First-principles data

When RbLiCl2 (I-42d) is calculated with HSE06, the theoretical band gap E$_{g}$ is 6.29 eV.
When LiRhF4 (Cmmm) is calculated with HSE06, the theoretical band gap E$_{g}$ is 3.57 eV.
When BaBeAlI$_{7}$ (P2$_{1}$, #4) is calculated with HSE06, the theoretical band gap E$_{g}$ is 3.71 eV.
When HgCdGeTe$_{4}$ (I-4, #82) is calculated with DD-r²SCANH with spin-orbit coupling, the theoretical band gap E$_{g}$ is 0.91 eV.
When calcium tellurite (Pnma, #62) is calculated with HSE06, the theoretical band gap E$_{g}$ is 4.76 eV.
When NbN (δ, cubic, Fm-3m) is measured, the band gap is 0 eV (a metal, no gap). We ran PBEsol on niobium nitride (R-3m, #166) and found that its theoretical band gap E$_{g}$ is 0.00 eV.
When Ca2MgTl3 (P-3m1) is calculated with PBEsol, the theoretical band gap E$_{g}$ is 0.00 eV.
In the lab, Zr2N2S (P63/mmc) shows an optical gap of 2.9 eV (film, nanostructure, 99 nm, ellipsometry). When Zr$_{2}$N$_{2}$S (P6$_{3}$/mmc, #194) is calculated with DD-r²SCANH with spin-orbit coupling, the theoretical band gap E$_{g}$ is 1.55 eV.
We ran r²SCAN+rVV10 on BaSeS (C2, #5) and found that its theoretical band gap E$_{g}$ is 1.44 eV.
When Ba$_{2}$ScVO$_{6}$ (Fm-3m, #225) is calculated with r²SCAN+rVV10, the theoretical band gap E$_{g}$ is 1.68 eV.
When Ba$_{2}$TiSnO$_{6}$ (Amm2, #38) is calculated with HSE06, the theoretical band gap E$_{g}$ is 3.89 eV.
We ran HSE06 on Ho$_{2}$CrO$_{6}$ (C2/c, #15) (remark: 4f levels left out) and found that its theoretical band gap E$_{g}$ is 2.12 eV.
We ran r2SCAN on Th$_{2}$SeS$_{2}$ (C2/m, #12) and found that its theoretical band gap E$_{g}$ is 0.00 eV.
As measured, CoGe (P213) has a band gap of 0 eV (metallic, no gap). When CoGe (P-62m) is calculated with r2SCAN, the theoretical band gap E$_{g}$ is 0.00 eV.
When MgTiRh$_{2}$ (Fm-3m, #225) is calculated with r2SCAN, the theoretical band gap E$_{g}$ is 0.00 eV.
As measured, BaTeO3 (P21/m) has a band gap of 3.7 eV (powder, diffuse reflectance). We ran DD-r²SCANH with spin-orbit coupling on barium tellurite (P2$_{1}$/m, #11) and found that its theoretical band gap E$_{g}$ is 5.00 eV.
We ran HSE06 on magnesium polonide (P6$_{3}$mc, #186) and found that its theoretical band gap E$_{g}$ is 1.83 eV.
When K3VTe2S2 (Fmm2) is calculated with HSE06, the theoretical band gap E$_{g}$ is 1.56 eV.
We ran r²SCAN+rVV10 on Hg$_{2}$Sb$_{2}$Te$_{3}$ (R-3m, #166) and found that its theoretical band gap E$_{g}$ is 0.00 eV.
We ran HSE06 on RbAc2CuTeS3 (Cmcm) and found that its theoretical band gap E$_{g}$ is 2.54 eV.
When Li$_{3}$TiS$_{3}$Br (Amm2, #38) is calculated with r²SCAN+rVV10, the theoretical band gap E$_{g}$ is 1.32 eV.
We ran r²SCAN+U on spinel mercury chromite and found that its theoretical band gap E$_{g}$ is 1.15 eV.
In experiments on SrZn2N2 (P-3m1), the band gap is 1.6 eV (powder). When SrZn$_{2}$N$_{2}$ (P-3m1, #164) is calculated with HSE06, the theoretical band gap E$_{g}$ is 1.65 eV.
In the lab, CuI (F-43m) shows a band gap of 3.12 eV. We ran HSE06 on CuI (P3m1) and found that its theoretical band gap E$_{g}$ is 2.41 eV.
When BaZnBO$_{3}$ (R-3m, #166) is calculated with HSE06+D3, the theoretical band gap E$_{g}$ is 3.57 eV.
When Pt$_{3}$SeSBr$_{2}$ (Imm2, #44) is calculated with HSE06, the theoretical band gap E$_{g}$ is 1.56 eV.
When Ag2PbBr4 (P4/mmm) is calculated with r2SCAN, the theoretical band gap E$_{g}$ is 1.43 eV.
When HfSeS (P3m1, #156) is calculated with HSE06, the theoretical band gap E$_{g}$ is 1.47 eV.
When Ba$_{3}$SrSn$_{3}$Si (Imm2, #44) is calculated with PBEsol, the theoretical band gap E$_{g}$ is 0.00 eV.
When CrS2 (P42/mnm) is calculated with r²SCAN+rVV10, the theoretical band gap E$_{g}$ is 0.00 eV.
When Sr$_{4}$Pb$_{4}$TeBr$_{14}$ (Imm2, #44) is calculated with HSE06+D3, the theoretical band gap E$_{g}$ is 2.97 eV.
When Li2TiS3 (Fddd) is calculated with HSE06, the theoretical band gap E$_{g}$ is 1.59 eV.